- In₂AlNAs₂ in #156: PET-MAD-S 1.6 (machine-learned potential) B_0 75 GPa
- NaLiB₂O₄ in #82, P = 1.5 GPa: PBE ΔV/V_0 -0.988 %
- Ni3PF12 in Im-3m: PBE+U formation energy per atom -2.4 eV per atom
- δ-MoN in #186: vdW-DF (remark: doubtful: the average over energy may be far from the value at the Fermi level itself, and can even change the other way) DOS within ~0.4 eV of E_F 0.406 states/eV per atom
- Pb₄SSe₃ in #44: revPBE (remark: doubtful: it includes the strain energy of another functional's geometry) formation energy per atom -0.4 eV per atom
- Ba₂ZrTiO₆ in #38: r2SCAN+rVV10 (remark: without LO-TO splitting) highest optical phonon frequency at Γ 718 cm^-1
- TaVS₅ in #6, P = 12 GPa: PBE calculated bandgap 0.0 eV
- Ta₅As₄ in #87: PBE volume per atom 19 Å3/atom [experiment: volume 18.29 Å³/atom (diffraction)]